Computed values

Calculations on GaMn3Na2O8 (C2/c) with r²SCAN yield a maximum spin magnetic moment on a single atom of 3.770 μ_B.
Calculations on a sheet of ZrTiS6 (+4.5% biaxial strain in its plane) with LDA (remark: doubtful) yield a conduction band minimum below the vacuum level of 5.39 eV.
With PBEsol, we obtain for ClCuGaP (I212121) (under biaxial strain of +2% in the (100) plane, other dimensions fixed) a strain energy per atom of 2.901 meV atom⁻¹ and a mean biaxial stress (tension positive) of 1.696 GPa.
Calculations on C36 Co2Nb (under an applied pressure of 10 GPa) with PBEsol yield a mean atomic volume of 11.8 Å^3/atom. Measurements on Co2Nb (Fd-3m) at ambient pressure find a volume of 12.95 Å³/atom (diffraction).
With SevenNet-l3i5 (machine-learned potential), we obtain for GeO7SiY2 (Cm) a mean atomic volume of 14.0 Å^3/atom.
With PBE, we obtain for Cd2P2O7 (C2/m) a shear sound speed (polycrystalline) of 2.864 km/s and a Debye temperature from elastic constants of 407.2 K.
With MACE-MPA-0 (machine-learned potential), we obtain for HfNbSi4Ti2 (Pmmm) a mean atomic volume of 15.7 Å^3/atom.
With MACE-MPA-0 (machine-learned potential), we obtain for Ag2LiSn (P42/mmc) a mean atomic volume of 18.8 Å^3/atom. In experiments on Ag2LiSn (Fm-3m), the volume is 17.90 Å³/atom (293 K, diffraction).